Calculated properties

At the HSE06 hybrid DFT level, hexagonal BiHg3Se4Cl (space group P63mc) shows a theoretical band gap of 1.79 eV. According to HSE06 hybrid DFT, tetragonal potassium lithium zinc oxide KLiZnO2 (space group I-4m2) has a theoretical band gap of 3.79 eV. According to r²SCANh, trigonal titanium oxide TiO2 (space group P-31m) has a theoretical band gap of 3.14 eV. As measured, TiO2 (phase not stated) has a band gap of 3.2 eV. According to r²SCAN+D3, (BrCl)(ICl) (space group Aem2) has a theoretical band gap of 0.96 eV. At the HSE06 hybrid DFT level, cubic lithium copper telluride LiCuTe (space group F-43m) shows a theoretical band gap of 2.20 eV. According to HSE06 hybrid DFT, monoclinic Li2Al2SeSCl4 (space group C2) has a theoretical band gap of 5.32 eV. At the HSE06 hybrid DFT level, AgInI4 (space group I-4) shows a theoretical band gap of 2.99 eV. At the r²SCAN0 level, rhombohedral sodium calcium magnesium fluoride Na2CaMgF6 (space group R3) shows a theoretical band gap of 10.33 eV. At the HSE06 hybrid DFT level, tetragonal magnesium zinc nitride Mg2ZnN2 (space group P-4m2) shows a theoretical band gap of 1.99 eV. At the r2SCAN meta-GGA level, ScIr3Al2 (space group P-3m1) shows a theoretical band gap of 0.00 eV. According to r2SCAN meta-GGA, ScCuBeP2 (space group P3m1) has a theoretical band gap of 0.00 eV. According to r2SCAN meta-GGA, rhombohedral lithium manganese oxide Li6Mn4O7 (space group R3) has a theoretical band gap of 1.72 eV. At the HSE06 hybrid DFT level, rhombohedral intermetallic Cs2RbAg3Bi2 (space group R-3m) shows a theoretical band gap of 1.60 eV. According to HSE06 hybrid DFT, cubic uranium oxide UO2 (space group Fm-3m) has a theoretical band gap of 2.44 eV. Experiment gives UO2 (Fm-3m) a band gap of 1.87 eV (approximate value). At the r²SCANh level, spinel CdAl2S4 shows a theoretical band gap of 3.60 eV. Measurements on CdAl2S4 (I-4) find a band gap of 3.82 eV (single crystal, 295 K, transmittance and reflectance). According to r2SCAN meta-GGA, monoclinic manganese iridium nitride Mn6Ir2N (space group C2/m) has a theoretical band gap of 0.00 eV. According to HSE06 hybrid DFT, Cs2RbTe2 (space group C2/m) has a theoretical band gap of 1.49 eV. At the r²SCAN+rVV10 level, triclinic Cs4IO(IO3)3 (space group P1) shows a theoretical band gap of 2.35 eV. According to HSE06 hybrid DFT, NaCuHf2Se5 (space group Cmcm) has a theoretical band gap of 1.20 eV. At the DD-r²SCANH with spin-orbit coupling level, monoclinic silver phosphide AgP2 (space group P21/c) shows a theoretical band gap of 1.19 eV. At the r²SCAN+rVV10 level, RbSb2O3Br (space group R3m) shows a theoretical band gap of 3.39 eV. At the r2SCAN meta-GGA level, rhombohedral CdMn3FeTaO8 (space group R3m) shows a theoretical band gap of 0.33 eV. At the HSEsol level, tetragonal cesium calcium phosphide CsCa4P3 (space group P4/mmm) shows a theoretical band gap of 1.32 eV. According to HSEsol, NaLi3Cl4 (space group I-42m) has a theoretical band gap of 6.83 eV.